First-principles data

| Compound | Symmetry | Case | Theory | Remark | Result | observed |
|---|---|---|---|---|---|---|
| delafossite copper indium oxide | - | +1% uniaxial deformation along [0001] | DFT (r2SCAN) | - | volume per atom 13.8 Å3/atom | unstrained CuInO2 (R-3m): volume 13.60 Å³/atom (diffraction) |
| TiTaSe | P4/nmm | - | r2SCAN+D3(BJ) | - | volume per atom 18.2 Å3/atom | - |
| intermetallic Cd$_2$ScZn | F$\bar{4}$3m | - | DFT (PBEsol) | - | calculated band gap 0.00 eV | - |
| V$_2$NbSi$_2$ (vanadium niobium silicide) | P4/mbm | - | DFT (PBEsol) | - | bulk modulus B$_0$ 199 GPa | - |
| InBAl6N8 | P3m1 | - | GW (G0W0@r2SCAN) | - | calculated band gap 2.51 eV | - |
| Ba$_2$AuO$_2$I | R$\bar{3}$m | - | GW (G0W0@r2SCAN) | - | calculated band gap 3.44 eV | - |
| intermetallic ScCdGaAl | Pmmm | - | SevenNet-l3i5 (machine-learned potential) | - | Hill-averaged shear modulus G$_H$ 28.30 GPa; Hill-averaged Young's modulus 75.18 GPa; Poisson's ratio (Voigt–Reuss–Hill average) 0.328; aggregate compressional wave velocity V$_P$ 4.441 km/s; transverse acoustic velocity v$_T$ in polycrystalline form 2.246 km/s; θ$_D$^el 281.9 K | - |
| NaVI$_3$ (sodium vanadium iodide) | P6$_3$/mmc | - | hybrid DFT (HSE06) | not the ground state | magnetic moment 0.60 μ_B/atom | - |